Calculated properties

Ti4AlN3 in P63/mmc by r2SCAN meta-GGA => a 2.985 angstrom, lattice constant c 23.41 angstrom [expt.: a = 2.988, c = 23.372 Å (Rietveld refinement of neutron and X-ray powder diffraction)]
VMo2WSe8 in P3m1, #156, neutral interstitial tungsten, supercell of 36 atoms by r2SCAN+rVV10 => largest host-atom relaxation distance 1.971 angstrom